How well do first-principles methods describe RbGdO2 (R-3m)?

Lattice constant a: measured: 3.548 Å (diffraction) | calculated: GGA-PBEsol 3.518 Å
Volume: measured: 17.79 Å³/atom (diffraction) | calculated: GGA-PBEsol 17.29 Å³/atom; r2SCAN meta-GGA 17.71 Å³/atom; r2SCAN+rVV10 17.46 Å³/atom; CHGNet 0.3.0 (machine-learned potential) 18.09 Å³/atom; GGA-PBE 18.12 Å³/atom; HSE12s 20.24 Å³/atom; HSE06 hybrid DFT 17.78 Å³/atom; SevenNet-0 (machine-learned potential) 20.45 Å³/atom
Lattice constant c: measured: 19.58 Å (diffraction) | calculated: GGA-PBEsol 19.36 Å